Computed values

Compound; Space group; System; Method; Remark; Result; lab value
orthorhombic AlYO3; Imma; -; HSE06@PBE; -; theoretical Eg (direct) 6.297 eV; -
rhombohedral ordered Mg0.5Hg0.5S; R3m; -; r²SCAN+rVV10; -; harmonic mean of the directional hole effective masses 0.593 m_0; -
cubic Ag3Pt; Pm-3m; -; SevenNet-0 (machine-learned potential); without LO-TO splitting; highest phonon wavenumber at q = 0 (without LO–TO splitting) 168 cm-1; -
tetragonal Nb3TiCN3; P4/mmm; -; PBEsol; -; volume 10.4 A^3/atom; -
cubic perovskite FeSrO3; -; -; PET-OMat-S (machine-learned potential); -; bulk modulus K 128 GPa; bulk modulus = 146 GPa
NbTe2; -; sheet; PBEsol; without LO-TO splitting; highest phonon wavenumber at q = 0 (without LO–TO splitting) 277 cm-1; -
BaHgF4; R-3m; -; GW (G₀W₀@PBE); -; theoretical Eg (direct) 4.622 eV; -
hexagonal RuLiN; P63mc; +2.4% (0001) biaxial strain, out-of-plane dimension fixed; PBE; without LO-TO splitting; highest phonon wavenumber at q = 0 (without LO–TO splitting) 574 cm-1; -
trigonal MgS; P3m1; under biaxial strain of +2% in the (0001) plane; PBE; -; out-of-plane strain normal to (0001) -1.583 %; -
tetragonal Tl2Ge2Cl3Br3; P-4m2; external pressure of 1 GPa; PBEsol; -; "a 5.205 angstrom; lattice constant c 10.41 angstrom; D_calc 5.298 g/cm³; mean nearest-neighbour (NN) spacing 2.793 angstrom; shortest center-to-vertex distance in the Cl coordination polyhedron 2.513 angstrom; maximum first-shell Cl–neighbour separation r_max 2.602 angstrom"; -
tetragonal AlSc2N3; I4/mmm; under biaxial strain of +1.2% in the (110) plane; LDA; -; volume 10.3 A^3/atom; -
ordered W0.5Mo0.5Te2; -; isolated sheet; PET-MAD-S 1.6 (machine-learned potential); without LO-TO splitting; highest phonon wavenumber at q = 0 (without LO–TO splitting) 273 cm-1; -
SnS2; Fd-3m; -; LAK; -; theoretical Eg (direct) 1.801 eV; SnS2 (CdI2 type (C6), P-3m1): smallest direct gap = 2.88 eV (direct transition, optical absorption)
monoclinic V2GaAlSe8; C2; -; PBEsol; -; "shortest center-to-vertex distance in the Se coordination polyhedron 2.276 angstrom; maximum first-shell Se–neighbour separation r_max 2.427 angstrom"; -
CdCl2-type MnCl2; -; -; r²SCAN+rVV10; not the ground state; bulk modulus K 25 GPa; bulk modulus = 17.8 GPa
tetragonal HfGeO4; P-421m; -; PBEsol; -; volume 10.9 A^3/atom; HfGeO4 (I41/a): volume = 10.34 Å³/atom (diffraction)